Computed values

| Compound | Space group | System | Method | Remark | Result | measured |
|---|---|---|---|---|---|---|
| C₁₂H₈AgN₅O₃ | C2, monoclinic | - | DFT-LDA | doubtful: it includes the strain energy of another functional's geometry | formation enthalpy 0.0 eV atom⁻¹ | - |
| Al₄BAs₅ | I4̄m2, tetragonal | same cell size and shape as Al₄BP₅ | HSE | - | CBM effective mass 0.33 m0 | - |
| cubic perovskite samarium nickel oxide | - | initialized in Pm-3m symmetry | GGA-PBEsol | - | density of states within about 0.2 eV of the Fermi energy 1.386 states/eV per atom; spin polarisation of the electronic states near the Fermi level 87.04 %; maximum atom-resolved spin moment 5.100 Bohr magnetons | - |
| Hf₃ZrO₈ | I4̄2m, tetragonal | - | r²SCAN | - | lowest ω_opt(Γ) (< 0 if imaginary) 54.79 cm-1; mean high-frequency relative permittivity 4.816; polarization-averaged long-wavelength refractive index 2.195; refractive index difference ne − no -0.115 | - |
| dipotassium cyanamide (K₂CN₂) | C2/m, monoclinic | - | HSE | - | formation enthalpy -0.5 eV atom⁻¹ | - |
| MnCu₄S₅ | I4̄, tetragonal | (001) in-plane biaxial strain of -1% | HSE | - | density of states within about 0.2 eV of the Fermi energy 0.249 states/eV per atom; spin polarisation of the electronic states near the Fermi level 96.51 %; maximum atom-resolved spin moment 3.266 Bohr magnetons | - |
| FeAu₂In | Pmmm, orthorhombic | - | HSE03 | - | density of states within about 0.4 eV of the Fermi energy 0.318 states/eV per atom; maximum atom-resolved spin moment 3.338 Bohr magnetons | - |
| LaAlTiO5 | C2/c | -1.5% biaxial strain in the (001) plane | r²SCAN | doubtful | CBM effective mass 3.56 m0 | - |
| CaAlF₆ | Fm3̄m, cubic | - | DFT-LDA | - | volume per atom 16 Å³ per atom | - |
| Ba₂LaRuO₆ | R3̄, rhombohedral | - | r²SCAN | - | maximum atom-resolved spin moment 2.099 Bohr magnetons | Ba2LaRuO6 (P-1): ordered moment = 1.96 μB (powder, for Ru, neutron diffraction) |
| NbW₃Se₆Te₂ | P6̄m2, hexagonal | uniaxially strained by +0.8% along [11̄00] | r2SCAN+D3(BJ) | - | density of states within about 0.4 eV of the Fermi energy 0.253 states/eV per atom; strain energy Es 0.053 meV/atom; uniaxial stress (tension positive) 0.494 GPa | - |
| titanium nitride bromide (TiNBr) | R3̄m, rhombohedral | +1.5% biaxial strain parallel to (0001), zero out-of-plane strain | evGW0@r2SCAN | - | computed electronic band gap 2.0 eV | - |
| YLu₂Ag₃ | P4/mmm, tetragonal | - | SevenNet-l3i5 (machine-learned potential) | - | formation enthalpy -0.3 eV atom⁻¹ | - |
| MgSn₂I₆ | C2/m, monoclinic | - | DFT-LDA | - | volume per atom 35 Å³ per atom | - |
| WMoIrRh | Pmmm, orthorhombic | - | r²SCAN | - | formation enthalpy -0.2 eV atom⁻¹ | - |
| Sr₃Ca₃Zn₂ | Pmmm, orthorhombic | - | WC | - | density of states within about 0.4 eV of the Fermi energy 0.877 states/eV per atom | - |
| gadolinium ditelluride (GdTe₂) | P4/nmm, tetragonal | uniaxially strained by +2% along [001] | HSE | - | spin polarisation of the electronic states near the Fermi level 10.70 %; maximum atom-resolved spin moment 6.896 Bohr magnetons | - |
| Ag₄SeF₂ | I4/mmm, tetragonal | same cell size and shape as Ag₄SF₂ | HLE17 | - | computed electronic band gap 1.5 eV | - |
| CdBiP | C2, monoclinic | - | HSE | doubtful | computed electronic band gap 0.3 eV | - |
| FeNiLi₂ | P4mm, tetragonal | - | PBEsol+SOC | - | magnetic moment 0.7 Bohr magnetons per atom | - |
| β-stannous selenide | Cmcm, orthorhombic | uniaxially strained by +1% along [001] | rev-vdW-DF2 | - | strain energy Es 0.434 meV/atom; uniaxial stress (tension positive) 0.536 GPa | - |
| AgLiWO4 | C2 | C2 order | r²SCAN | - | energy difference ΔE with respect to the I4̄ ordered configuration 292.2 meV/atom | - |
| Mg₃Zn₃S₂Se₄ | Cm, monoclinic | - | HSE | - | formation enthalpy -1.2 eV atom⁻¹ | - |
| MgAl₂B₆ | P6/mmm, hexagonal | - | DFT-LDA | - | volume per atom 8 Å³ per atom | - |